Computed values

alpha-Hf₂O(PO₄)₂ by r2SCAN => G 55.2 GPa, modulus of elasticity 138 GPa, ν 0.25, density 5.51 g/cm^3, bulk modulus B 70.4 GPa, universal anisotropy factor A_U 2.5
Ca2Rh5ZnP2 (P4/mbm) by r2SCAN => V_zz at the Ca nucleus 2.14 ×10²¹ V/m², electric field gradient asymmetry η at the calcium nucleus 0.96, Ca NQCC (absolute value) 2.11 MHz, highest-frequency Ca NQR line 0.407 MHz, V_zz at the Zn nucleus 1.72 ×10²¹ V/m², electric field gradient asymmetry η at the zinc nucleus 0.00
YInPo₂ (R3̄m) by r2SCAN+rVV10 => Y 4d partial density of states at the Fermi level per eV per Y atom 0.052, In 5s partial density of states at the Fermi level per eV per In atom 0.001, In 5p partial density of states at the Fermi level per eV per In atom 0.001, Po 6p partial density of states at the Fermi level per eV per Po atom 0.002
ErAu2 (I4/mmm) by r2SCAN => smallest gold–gold separation d_min 2.94 angstrom, shortest Er–Au bond length 2.99 angstrom
α-PbCl2-type MnF₂ by HSE06 => computed band gap 5.45 eV; vs expt.: MnF2 (phase not stated): band gap = 9.9 eV (polymorph uncertain)
Y₂MoTe₃O₁₂ (Pnma) by r2SCAN+rVV10 => hole DOS mass m_dh 3.7 m0, effective density of states in the valence band at room temperature 1.8e+20 cm^-3, splitting of the top two valence bands 0.00 eV
Hf2ON2 (P1) by r2SCAN => SOC-corrected cohesive energy 7.35 eV atom⁻¹
SrZn₂P₂ (I4/mmm) by r2SCAN + spin-orbit coupling => r2SCAN+SOC band gap 0.52 eV; vs expt.: SrZn2P2 (P-3m1): band gap = 1.7 eV (powder, diffuse reflectance)